First-principles data

DFT-r2SCAN gives Cs2RbMg3H9 in R-3m (-1% uniaxial strain along [11-20]) (remark: without LO-TO splitting) a highest phonon wavenumber at q = 0 (without LO–TO splitting) of 1266 cm⁻¹.
DFT-PBEsol gives beta-cristobalite SiO2 in I-42d (+2.4% shear strain between [110] and [001]) (remark: without LO-TO splitting) a highest phonon wavenumber at q = 0 (without LO–TO splitting) of 1110 cm⁻¹. Measurements on unstrained SiO2 (P42/mnm) find a highest zone-centre phonon of 966.2 cm⁻¹ (Raman).
DFT-PBEsol gives Al5PBi2Sb2 in R3m (+1.6% biaxial strain in the (0001) plane) (remark: without LO-TO splitting) a highest phonon wavenumber at q = 0 (without LO–TO splitting) of 405 cm⁻¹.
DFT-PBEsol gives Au5SiP in P4/mmm (remark: without LO-TO splitting) a highest phonon wavenumber at q = 0 (without LO–TO splitting) of 219 cm⁻¹.
DFT-r2SCAN gives Se3SnTe2Zn4 in Cm (remark: without LO-TO splitting) a highest phonon wavenumber at q = 0 (without LO–TO splitting) of 221 cm⁻¹.
DFT-PBEsol gives sulvanite-type Cu3Te4V (remark: without LO-TO splitting) a highest phonon wavenumber at q = 0 (without LO–TO splitting) of 288 cm⁻¹.
DFT-PBEsol predicts that CuSnZr in P63mc ((0001) biaxial strain, ε = +1.5%) (remark: without LO-TO splitting) has a highest phonon wavenumber at q = 0 (without LO–TO splitting) of 204 cm⁻¹.
PET-OMat-S (machine-learned potential) predicts that VTaP2 in P-3m1 (on the lattice of VWP2) (remark: without LO-TO splitting) has a highest phonon wavenumber at q = 0 (without LO–TO splitting) of 490 cm⁻¹.
HISS gives Al3CoTi2 in P4/mmm (at the lattice parameters of Mn2CoAl3) (remark: without LO-TO splitting) a highest phonon wavenumber at q = 0 (without LO–TO splitting) of 395 cm⁻¹.
PET-OMAD-S (machine-learned potential) predicts that AlIn2N4Sc in R-3m (at a pressure of 4 GPa) (remark: without LO-TO splitting) has a highest phonon wavenumber at q = 0 (without LO–TO splitting) of 655 cm⁻¹.
DFT-r2SCAN predicts that AsGaInSb in Pm (remark: without LO-TO splitting) has a highest phonon wavenumber at q = 0 (without LO–TO splitting) of 232 cm⁻¹.
DFT-PBEsol predicts that Au2SiTe4Zn in I-4 (remark: without LO-TO splitting) has a highest phonon wavenumber at q = 0 (without LO–TO splitting) of 322 cm⁻¹.
GAM gives Yb2O2Se in P-3m1 (remark: without LO-TO splitting) a highest phonon wavenumber at q = 0 (without LO–TO splitting) of 454 cm⁻¹.
MACE-MPA-0 (machine-learned potential) predicts that MgGa2SnO6 in R3 (remark: without LO-TO splitting) has a highest phonon wavenumber at q = 0 (without LO–TO splitting) of 634 cm⁻¹.
DFT-PBEsol predicts that scheelite-type O4ScV ((001) biaxial strain, ε = -1.5%) (remark: without LO-TO splitting) has a highest phonon wavenumber at q = 0 (without LO–TO splitting) of 839 cm⁻¹. Experiment gives unstrained O4ScV (I41/a) a highest zone-centre phonon of 826.1 cm⁻¹ (powder, Raman).
DFT-r2SCAN gives Br2I4NaRb2Rh in C2/m (at a pressure of 1 GPa) (remark: without LO-TO splitting) a highest phonon wavenumber at q = 0 (without LO–TO splitting) of 249 cm⁻¹.
MACE-MPA-0 (machine-learned potential) predicts that Pt3Ni3Ge2Si in P-62m (remark: without LO-TO splitting) has a highest phonon wavenumber at q = 0 (without LO–TO splitting) of 344 cm⁻¹.
PET-MAD-S 1.6 (machine-learned potential) predicts that CsLuSeTe in R3m (remark: without LO-TO splitting) has a highest phonon wavenumber at q = 0 (without LO–TO splitting) of 172 cm⁻¹.
r2SCAN+D3(BJ) gives S2Sn in R-3m ([1-100] axis strained by +4.5%, remaining dimensions unchanged) (remark: without LO-TO splitting) a highest phonon wavenumber at q = 0 (without LO–TO splitting) of 347 cm⁻¹. In experiments on unstrained S2Sn (P-3m1), the highest zone-centre phonon is 339 cm⁻¹ (single crystal, room-temperature far-infrared reflectivity).
MACE-MPA-0 (machine-learned potential) predicts that FeGaRhZr in F-43m ((001) biaxial strain, ε = -0.75%) (remark: without LO-TO splitting) has a highest phonon wavenumber at q = 0 (without LO–TO splitting) of 203 cm⁻¹.
DFT-r2SCAN predicts that CrTa2V3 in R-3m (at the lattice parameters of Zr2V3Cr) (remark: without LO-TO splitting) has a highest phonon wavenumber at q = 0 (without LO–TO splitting) of 327 cm⁻¹.
DFT-HSE06 predicts that Li2InGaSeTe3 in P1 (at 6 GPa) (remark: without LO-TO splitting) has a highest phonon wavenumber at q = 0 (without LO–TO splitting) of 369 cm⁻¹.
DFT-r2SCAN predicts that Ga2Te5 in I4/m (remark: without LO-TO splitting) has a highest phonon wavenumber at q = 0 (without LO–TO splitting) of 233 cm⁻¹.
PET-OMat-S (machine-learned potential) predicts that Mn3Co4Sn in I4/mmm (remark: without LO-TO splitting) has a highest phonon wavenumber at q = 0 (without LO–TO splitting) of 282 cm⁻¹.
DFT-HSE06 gives InGaAl3As5 in Imm2 (remark: without LO-TO splitting) a highest phonon wavenumber at q = 0 (without LO–TO splitting) of 388 cm⁻¹.
PET-OMAD-S (machine-learned potential) gives Na4Zn in I4/mmm (remark: without LO-TO splitting) a highest phonon wavenumber at q = 0 (without LO–TO splitting) of 142 cm⁻¹.
DFT-PBEsol gives zinc-blende ZnS in F-43m (+6.75% shear strain between [110] and [001]) (remark: without LO-TO splitting) a highest phonon wavenumber at q = 0 (without LO–TO splitting) of 284 cm⁻¹. As measured, unstrained ZnS (F-43m) has a highest zone-centre phonon of 278 cm⁻¹ (at 16 K, by Raman scattering).
SOGGA gives CsCl-type InPd (+2.25% [111] uniaxial strain) (remark: without LO-TO splitting) a highest phonon wavenumber at q = 0 (without LO–TO splitting) of 157 cm⁻¹.
DFT-r2SCAN gives wurtzite InP in P63mc (+0.75% [1-100] uniaxial strain) (remark: without LO-TO splitting) a highest phonon wavenumber at q = 0 (without LO–TO splitting) of 331 cm⁻¹. When unstrained InP (zincblende, F-43m) is measured, the highest zone-centre phonon is 308.2 cm⁻¹ (4.2 K, quoted from earlier work).
DFT-PBEsol predicts that As2GeO8Sr in C2/m (remark: without LO-TO splitting) has a highest phonon wavenumber at q = 0 (without LO–TO splitting) of 905 cm⁻¹.
DFT-r2SCAN predicts that AuNiPdSn2 in P3m1 (+1% (10-10) biaxial strain, out-of-plane dimension fixed) (remark: without LO-TO splitting) has a highest phonon wavenumber at q = 0 (without LO–TO splitting) of 199 cm⁻¹.
DFT-PBEsol predicts that In2O6Zn3 in R3m (remark: without LO-TO splitting) has a highest phonon wavenumber at q = 0 (without LO–TO splitting) of 700 cm⁻¹.